First-principles data

HSE06 run on Ti4PtNiAl6 [Imm2, no. 44] finished: theoretical VBM–CBM gap = 0.00 eV
B1WC run on AcCd2BiO6 [R3], R3 order with 50% unlike pairs finished: theoretical VBM–CBM gap = 1.81 eV
r²SCAN run on orthorhombic BaSi2 [Pnma], -0.75% biaxial strain in the (010) plane finished: cell volume per atom = 29.2 Å3/atom; vs experimental value: unstrained BaSi2 (Pnma): volume = 29.03 Å³/atom (diffraction)
HSE06+D3(BJ) run on C2H2N6O4 [P21/c], at 1.5 GPa finished: theoretical VBM–CBM gap = 4.86 eV
r²SCAN run on TiNiAl4 [P-1] finished: volumetric mass density = 3.929 g cm⁻³, mean nearest-neighbor separation = 2.436 Å, a = 7.421 Å, b = 7.672 Å, unit-cell parameter c = 7.690 Å
SevenNet-l3i5 (machine-learned potential) run on GdAgOSe [P4/nmm, no. 129] finished: incompressibility = 70 GPa
HSE06 run on Ni9ZnSb2 [P4/mmm, no. 123] finished: net magnetic moment μ = 0.25 Bohr magnetons per atom
PET-OMat-S (machine-learned potential) run on MnFe8Pt3 [P2/m, no. 10] (remark: not the ground state) finished: lowest optical phonon frequency at Γ (imaginary shown as negative) = 43.06 cm-1